DFT results

## rhombohedral NpMnZn2O6 (R-3)
r2SCAN+U results
E_form: -2.33 eV/atom

## monoclinic RbLi2I3O9 (P2_1/c)
r2SCAN results
volume: 16.2 Å3/atom
experimental value: volume 16.21 Å³/atom (diffraction)

## Cs6TlSb3 (P21/m)
r2SCAN+rVV10 results
first-neighbor distance r(Tl–Sb): 2.81 Å
first-neighbor distance r(Cs–Sb): 3.73 Å
closest Cs–Cs contact distance: 3.76 Å

## orthorhombic Sc5Sb (Cmmm)
r2SCAN results
electric field gradient V_zz at Sb: 3.66 ×10²¹ V/m²
Sb quadrupolar asymmetry parameter η_Q: 0.06
absolute value of eQV_zz/h at the antimony nucleus: 48.0 MHz
highest ν_NQR(Sb): 14.4 MHz

## K4IrO5 (I4)
r2SCAN results
electric field gradient V_zz at K: -3.01 ×10²¹ V/m²
K quadrupolar asymmetry parameter η_Q: 0.89
absolute value of eQV_zz/h at the potassium nucleus: 4.39 MHz
highest ν_NQR(K): 2.47 MHz

## orthorhombic SrAgNaBr4 (Imma)
r2SCAN+rVV10 results
hull distance: 58 meV/atom
E_coh: 3.36 eV/atom
density: 4.06 g/cc

## tetragonal In6HfSc (P4/mmm)
r2SCAN results
average QTAIM atomic volume of Sc: 13.2 Å3
average QTAIM atomic volume of Hf: 18.4 Å3
average QTAIM atomic volume of In: 24.6 Å3

## tetragonal Li2RbF3 (I4/mmm)
r2SCAN results
B_0: 52 GPa

## tetragonal InPt4PdGe (P4/mmm)
r2SCAN results
Fermi-level density of states: 0.34 per eV per atom

## rhombohedral Ca2SrN (R-3m)
r2SCAN+rVV10 results
interband imaginary permittivity ε″ at 3 eV: 3.1
interband imaginary permittivity ε″ at 5 eV: 3.0

## monoclinic Zn2Ru3Nb2 (C2/m)
r2SCAN results
Nb 4d contribution to N(E_F) in states per eV per Nb atom: 0.40
Ru 4d contribution to N(E_F) in states per eV per Ru atom: 0.61
Zn 3d contribution to N(E_F) in states per eV per Zn atom: 0.016

## orthorhombic ordered ZnBr1.5Cl0.5 (Pmm2)
r2SCAN+rVV10 shifted to the HSE06 gap results
refractive index along the a axis at 589 nm: 1.89
b-axis refractive index at 589 nm: 1.92
refractive index along the c axis at 589 nm: 1.91

## rhombohedral Ag5Mg (R32)
r2SCAN results
average QTAIM atomic volume of Mg: 6.3 Å3
average QTAIM atomic volume of Ag: 19.6 Å3

## orthorhombic AgTl2CsI4 (Cmcm)
r2SCAN+rVV10 results
volume: 42.8 Å3/atom

## rhombohedral ordered SnSe0.5S0.5 (R3m)
HSE06 results
theoretical bandgap: 0.21 eV

## monoclinic C3H5N5 (P2_1/c)
HSE06 results
theoretical bandgap: 4.92 eV